DFT results

1. ordered In$_{0.5}$Ga$_{0.5}$Se, Cd-on-In substitution ($\mathrm{Cd_{In}}$) in a sheet, on 1 of 9 sublattice sites: PBEsol cell parameter a 3.887 Å, thickness t measured between outermost atomic centres 5.109 Å, ⟨d⟩ from the doped site to its 4 NNs 2.602 Å, per-atom area change ΔA/A$_0$ 1.154 %
2. MnFeNi (P3m1, No. 156), Cr-on-Fe substitution ($\mathrm{Cr_{Fe}}$), Cr doping level: 11.1%: PBEsol cell parameter a 2.430 Å, c-axis length 5.991 Å, ⟨d⟩ from the doped site to its 12 NNs 2.431 Å, per-atom volume change ΔV/V$_0$ 0.416 %
3. Ru$_2$CoNiAl$_4$ (R-3m, No. 166), Pd-on-Ru substitution ($\mathrm{Pd_{Ru}}$), on 1 of 8 sublattice sites: PBEsol cell parameter a 4.126 Å, c-axis length 20.19 Å, ⟨d⟩ from the doped site to its 8 NNs 2.565 Å, per-atom volume change ΔV/V$_0$ 0.518 %
4. wurtzite ZnO: PBEsol cell parameter a 3.238 Å, c-axis length 5.226 Å, ρ$_{calc}$ 5.697 g/cm³, mean nearest-neighbor separation 1.973 Å, separation of the closest pair of atoms 1.973 Å; vs experiment: a = 3.249, c = 5.204 Å (293 K, diffraction), density 5.68 g/cm³ (zincite, from specific gravity)
5. ordered Mo$_{0.875}$W$_{0.125}$ (Im-3m, No. 229): PBEsol cell parameter a 6.262 Å
6. SnC (P3m1), N substituting for C (site 1 of 3), 1 in 12: PBE cell parameter a 3.589 Å, c-axis length 9.124 Å, mean distance between the dopant and the closest atom 1.530 Å, per-atom volume change ΔV/V$_0$ 0.322 %
7. CdCl$_2$ (R-3m, No. 166): PBE+D3(BJ) cell parameter a 3.848 Å, c-axis length 17.44 Å, ρ$_{calc}$ 4.083 g/cm³, mean nearest-neighbor separation 2.648 Å, average interlayer spacing 5.814 Å; vs experiment: a = 3.854 Å (CdCl2 type), density 4.05 g/cm³ (hexagonal)
8. Ge2Bi2Se2Te3 (Cm): PBEsol cell parameter a 13.27 Å, b 5.941 Å, c-axis length 9.414 Å, ρ$_{calc}$ 6.931 g/cm³, mean nearest-neighbor separation 2.764 Å, lattice angle β of the conventional cell 134.5 °
9. Ca$_6$SnGeO$_2$ (Fm-3m, No. 225), P-on-Ge substitution ($\mathrm{P_{Ge}}$), on 1 of 4 sublattice sites: PBEsol cell parameter a 9.430 Å, ⟨d⟩ from the doped site to its 12 NNs 3.349 Å, per-atom volume change ΔV/V$_0$ -0.422 %
10. ordered Hg$_{0.2}$Zn$_{0.8}$S (Cm, No. 8): PBEsol cell parameter a 6.666 Å, b 3.848 Å, c-axis length 16.04 Å
11. ordered Hf$_{0.25}$Ti$_{0.75}$Si (Pm, No. 6), Ge-on-Si substitution ($\mathrm{Ge_{Si}}$) (site 4 of 4), Ge doping level: 12.5%: PBE cell parameter a 5.102 Å, b 3.695 Å, c-axis length 6.674 Å, ⟨d⟩ from the doped site to its 9 NNs 2.656 Å, per-atom volume change ΔV/V$_0$ 0.998 %
12. Fe$_2$CoNi (P4/mmm, No. 123): PBE cell parameter a 2.905 Å, c-axis length 5.458 Å
13. V$_3$B$_4$ (Immm, No. 71): PBEsol cell parameter a 2.965 Å, b 3.016 Å, c-axis length 13.14 Å, ρ$_{calc}$ 5.541 g/cm³, mean nearest-neighbor separation 1.949 Å, separation of the closest pair of atoms 1.725 Å; vs experiment: a = 2.982, b = 3.06, c = 13.225 Å (295 K, diffraction, on the paper's own axes), density 5.46 g/cm³ (X-ray)
14. Pt2SiGe (Pmc21): PBE cell parameter a 3.690 Å, b 6.102 Å, c-axis length 5.741 Å, ρ$_{calc}$ 12.61 g/cm³, mean nearest-neighbor separation 2.449 Å, separation of the closest pair of atoms 2.404 Å
15. β-GaSe (P63/mmc): r2SCAN+D3(BJ) cell parameter a 3.754 Å, c-axis length 16.06 Å, ρ$_{calc}$ 5.038 g/cm³, mean nearest-neighbor separation 2.444 Å, average interlayer spacing 8.030 Å; vs experiment: a = 3.749, c = 15.907 Å, density 5.03 g/cm³ (hexagonal)
16. SnSb$_2$S$_2$Te$_2$ (R3m, No. 160): rev-vdW-DF2 cell parameter a 4.160 Å, c-axis length 39.26 Å